DFT results

compound  space group  case  experiment  theory  remark  result
SrBi2TiO6  No. 146  -  -  TPSS  -  reciprocal of the direction-averaged inverse hole effective mass 3.066 m0
AsSb  No. 186  -  -  r²SCAN+D3(BJ)  -  DOS within ~0.2 eV of E_F 0.346 states/eV per atom; average band velocity magnitude at E_F 4.422 10⁵ m/s; total energy with respect to the C2/m structure 208.1 meV atom⁻¹
AlGa3O6  R3  +3% biaxial strain in the (0001) plane, other dimensions held  Al0.5Ga1.5O3 (alloy, monoclinic beta, C2/m): band gap 5.15 eV (film, XPS energy loss onset)  DFT (r2SCAN)  -  computed energy gap 3.4 eV
LaCr2Si2  I4/mmm  -  -  PBEsol+DMFT  not the ground state  largest long-lived d-shell local moment in the paramagnetic state 2.314 μB; largest instantaneous d-shell magnetic moment 2.947 μB
Ni2PtAl3  No. 156  (10-10) plane strained biaxially by -1%  -  r²SCAN+SOC  -  DOS within ~0.2 eV of E_F 0.454 states/eV per atom
silver(II) hexafluoroantimonate  No. 2  -  -  vdW-DF2  -  computed energy gap 0.0 eV
Ba3Mg6Pt3Ag2Au  Fmm2  -3% biaxial strain in the (010) plane  -  DFT (r2SCAN)  -  a 6.094 angstrom; unit-cell edge length b 19.51 angstrom; lattice constant c 11.93 angstrom; density 7.288 g/cc; average nearest-neighbor distance 2.825 angstrom; shortest Au nearest-neighbour distance 2.770 angstrom
CmCl3  No. 176  +3.6% shear deformation between [11-20] and [1-100]  -  r²SCANh  -  net spin moment 1.8 μ_B/atom
MgLaNi4  No. 216  (001) plane strained biaxially by +3%  -  PET-OMAD-S (machine-learned potential)  -  volume per atom 15 Å3/atom
chalcopyrite AgAlSe2  I-42d  -1.6% uniaxial strain along [110]  unstrained AgAlSe2 (I-42d): volume 23.83 Å³/atom (diffraction)  DFT (r2SCAN)  -  volume per atom 24 Å3/atom
BaNiCu2  R-3m  -  -  r²SCAN+SOC  -  computed energy gap 0.0 eV
CrPt5  P4/mmm  +1% biaxial strain in the (001) plane  -  vdW-DF2  -  computed energy gap 0.0 eV
AlInS2  No. 166  -  -  PET-MAD-S 1.6 (machine-learned potential)  -  ΔH_f -0.9 eV/atom
Pt2Ag3  I4/mmm  -  -  DFT (PBEsol)  -  a 2.780 angstrom; lattice constant c 20.51 angstrom; density 14.96 g/cc; average nearest-neighbor distance 2.780 angstrom
Y3Ta2N5O2  No. 139  -  -  DFT (r2SCAN)  -  computed energy gap 0.8 eV
CaZrSeO6  P312  -1.6% biaxial strain in the (11-20) plane  -  hybrid DFT (HSE06)  -  (11-20) out-of-plane strain 1.156 %
L12 TiAl3  Pm-3m  -3% uniaxial strain along [110]  -  DFT (r2SCAN)  -  DOS within ~0.2 eV of E_F 0.544 states/eV per atom; average band velocity magnitude at E_F 5.341 10⁵ m/s; energy relative to the unstrained structure 10.03 meV atom⁻¹; longitudinal stress in uniaxial tension (+) or compression (−) -7.144 GPa
Lu2Pd5B4  Fmmm  -  -  DFT (PBEsol)  -  lowest zone-center optical phonon frequency (negative if imaginary) -52.50 cm^-1
AgBSe2  No. 122  -  -  EV93  -  electron band mass 0.41 m0
SrPbTeO6  No. 149  -  -  DFT (PBEsol)  -  elastic Debye temperature θ_D 334.6 K
Nb3MoCu2Al6  No. 156  -  -  DFT (r2SCAN)  -  DOS within ~0.4 eV of E_F 0.308 states/eV per atom
n = 2 Ruddlesden–Popper Sr3Ti2O7  -  (100) plane strained biaxially by -0.75%  -  DFT (r2SCAN)  -  energy relative to the unstrained structure 1.610 meV atom⁻¹; mean in-plane stress σ_∥ (positive = tensile) -2.518 GPa
Sc3GaN4  No. 187  -  -  r²SCAN+rVV10  -  computed energy gap 1.7 eV
Ti2TaAl3  No. 65  -3.6% strain applied along the [100] axis  -  DFT (r2SCAN)  -  longest Ta–neighbour distance in the first coordination sphere 2.895 angstrom; mean transverse normal strain 1.442 %